r2SCAN meta-GGA gives fluorite-type LuH2 an average volume per atom of 10 Å³/atom. Experiment gives it a volume of 10.62 Å³/atom (diffraction).

HSE06 hybrid DFT gives the Nb-V-Rh compound Nb2VRh in No. 123 an average volume per atom of 16 Å³/atom.

HSE12s predicts that ZrAgAl in Amm2 has an average volume per atom of 19 Å³/atom.

optB88-vdW predicts that La2SnSe4 in C2/m has an average volume per atom of 33 Å³/atom.

HSE06 hybrid DFT gives the rhodium cobalt phosphide RhCoP in No. 216 an average volume per atom of 12 Å³/atom.

HSE06 hybrid DFT predicts that the lanthanum rhodium aluminum germanide La3RhAl3Ge2 in No. 189 has an average volume per atom of 22 Å³/atom.

optB86b-vdW gives the francium lutetium telluride FrLuTe2 in No. 194 an average volume per atom of 38 Å³/atom.

HSEsol gives the Hf-Ti-Pt compound Hf2Ti3Pt in No. 166 an average volume per atom of 18 Å³/atom.

r2SCAN meta-GGA predicts that AlB5Sb5As in No. 6 has an average volume per atom of 19 Å³/atom.

SevenNet-0 (machine-learned potential) gives the tantalum rhodium boride TaRh2B4 in No. 71 (-0.75% axial strain in the [001] direction) (remark: doubtful: it relaxed to a cell whose proportions differ from the given one's by over 8%) an average volume per atom of 10 Å³/atom.

r2SCAN meta-GGA gives the Ti-Ir-Al compound TiIrAl in No. 189 an average volume per atom of 15 Å³/atom.

HSE06 hybrid DFT predicts that Zr3ON in No. 148 has an average volume per atom of 14 Å³/atom.

HSE06 hybrid DFT predicts that the V-Ni-Ag compound VNi2Ag in No. 123 has an average volume per atom of 13 Å³/atom.

AM05 gives CrB-type NbB in Cmcm (-1.6% biaxial strain in the (001) plane) an average volume per atom of 11 Å³/atom. In the lab, unstrained NbB (Cmcm) shows a volume of 11.39 Å³/atom (diffraction).

r2SCAN meta-GGA gives Cs2AgAuTiS4 in No. 21 (1.5 GPa) an average volume per atom of 27 Å³/atom.

PET-MAD-S 1.6 (machine-learned potential) predicts that cubic perovskite CsMgCl3 in Pm-3m (at 1 GPa) has an average volume per atom of 25 Å³/atom.

DFT (PBEsol) gives the Sc-Cu-Zn compound Sc3Cu2Zn3 in No. 189 an average volume per atom of 17 Å³/atom.

PET-OMat-S (machine-learned potential) gives the Ta-Nb-Pt compound Ta3NbPt in No. 8 an average volume per atom of 18 Å³/atom.

HSE06 hybrid DFT predicts that CaYB2O6 in No. 148 has an average volume per atom of 12 Å³/atom.

DFT (PBEsol) gives CrB-type ScSi an average volume per atom of 18 Å³/atom.

PET-MAD-S 1.6 (machine-learned potential) predicts that the Pt-In compound Pt3In in No. 194 has an average volume per atom of 16 Å³/atom. Measurements on Pt3In (Pm-3m) find a volume of 15.86 Å³/atom (diffraction).

PET-OMAD-S (machine-learned potential) predicts that MgPb3S2Se2 in No. 25 has an average volume per atom of 25 Å³/atom.

DFT-LDA gives the niobium molybdenum boride NbMoB2 in No. 26 an average volume per atom of 11 Å³/atom.

SevenNet-l3i5 (machine-learned potential) gives BaCu2Si in Pmmn an average volume per atom of 21 Å³/atom.

MACE-MPA-0 (machine-learned potential) gives MgZnGe2O6 in C2/c an average volume per atom of 12 Å³/atom.

r2SCAN meta-GGA gives Zn2Ga2O5 in R3m (+3% biaxial strain in the (10-10) plane) an average volume per atom of 11 Å³/atom.

rVV10 gives TiBr2 in R3m an average volume per atom of 23 Å³/atom.

HSE06 hybrid DFT predicts that ordered Y2In1.5Ga0.5Se in No. 6 (+2.4% axial strain in the [010] direction) has an average volume per atom of 25 Å³/atom.

SevenNet-l3i5 (machine-learned potential) gives MgHfAg4 in Cmmm an average volume per atom of 19 Å³/atom.

r2SCAN meta-GGA predicts that ordered Cd0.375Hg0.25Zn0.375S in No. 156 (1.5 GPa) has an average volume per atom of 23 Å³/atom.

DFT (PBEsol) gives the copper sulfide Cu3S2 in No. 155 an average volume per atom of 15 Å³/atom.

PET-OMat-S (machine-learned potential) predicts that Na6OTe2 in P-3m1 has an average volume per atom of 24 Å³/atom.